According to r2SCAN+rVV10, Cs2PdBr4Cl2 [I4/mmm, No. 139] has a formation energy of -1.30 eV atom⁻¹. According to r²SCAN, argyrodite (Ag8GeS6) has a formation energy of -0.23 eV atom⁻¹. In experiments on Ag8GeS6 (Pna21), the formation enthalpy is -288 kJ/mol (at 298 K, by electromotive force measurements). According to r2SCAN+rVV10, LiNb2OTe4Cl10 [P1, No. 1] has a formation energy of -1.34 eV atom⁻¹. At the r²SCAN level, Y3AgGa3 [C2/m, No. 12] shows a formation energy of -0.66 eV atom⁻¹. According to r2SCAN+rVV10, Cs2Sb [Pnma, No. 62] has a formation energy of -0.62 eV atom⁻¹. At the r2SCAN+rVV10 level, CsCuMnSe2 [Cmme, No. 67] shows a formation energy of -0.94 eV atom⁻¹. At the r²SCAN level, Sc3Au4In [P4/mmm, No. 123] shows a formation energy of -0.77 eV atom⁻¹. According to r2SCAN+U+rVV10, Cs3MnCl6 [I4/mmm, No. 139] has a formation energy of -1.87 eV atom⁻¹. At the r²SCAN level, SrNi2Al3 [Cmcm, No. 63] shows a formation energy of -0.52 eV atom⁻¹. At the r2SCAN+U level, Li4PbFeO6 [C2, No. 5] shows a formation energy of -1.72 eV atom⁻¹. According to r²SCAN, Y2AgZn3Al4 [P-4m2] has a formation energy of -0.41 eV atom⁻¹. At the r²SCAN level, ScHfPdAu [F-43m, No. 216] shows a formation energy of -0.68 eV atom⁻¹. According to r2SCAN+U+rVV10, RbAg2MoBr8 [P-1] has a formation energy of -0.74 eV atom⁻¹. According to r2SCAN+U, Cu2Ti3W(PO4)6 [P1] has a formation energy of -2.50 eV atom⁻¹. At the r²SCAN level, Zr3CuO [Cmcm, No. 63] shows a formation energy of -1.28 eV atom⁻¹. According to r2SCAN+U, Na4CuTeO6 [C2/c, No. 15] has a formation energy of -1.64 eV atom⁻¹. According to r²SCAN, YRhGa3 [Pm-3m] has a formation energy of -0.76 eV atom⁻¹. According to r2SCAN+rVV10, AuIrI4 [C2/c] has a formation energy of -0.06 eV atom⁻¹. According to r2SCAN+rVV10, Cd(SH)I [Pmn21, No. 31] has a formation energy of -0.52 eV atom⁻¹. According to r²SCAN, NaCmSiO4 [Pnma] has a formation energy of -3.08 eV atom⁻¹. According to r²SCAN, CaPtAl2 [Cmcm, No. 63] has a formation energy of -0.93 eV atom⁻¹. According to r²SCAN, Au2RhIn [I-4m2] has a formation energy of -0.18 eV atom⁻¹. At the r2SCAN+rVV10 level, Rb5AuH4 [C2/m, No. 12] shows a formation energy of -0.23 eV atom⁻¹. According to r²SCAN, Ba2Pd3InGa4 [P-4m2, No. 115] has a formation energy of -0.63 eV atom⁻¹. According to r2SCAN+rVV10, C7H8S3 [P212121] has a formation energy of 0.00 eV atom⁻¹. According to r²SCAN, NiPtAl [I4mm, No. 107] has a formation energy of -0.65 eV atom⁻¹. According to r²SCAN, CaAgAu3 [Cmcm, No. 63] has a formation energy of -0.43 eV atom⁻¹. According to r2SCAN+U, Ag2Pu2O7 [C2/m] has a formation energy of -1.96 eV atom⁻¹. At the r²SCAN level, Y2ScZr [Amm2] shows a formation energy of 0.08 eV atom⁻¹. According to r²SCAN, La3Y2Sn3 [P63/mcm] has a formation energy of -0.84 eV atom⁻¹. At the r²SCAN level, LaFe4Si [Cmmm, No. 65] shows a formation energy of -0.12 eV atom⁻¹. According to r²SCAN, Sc2Bi [I4/mmm] has a formation energy of -0.63 eV atom⁻¹.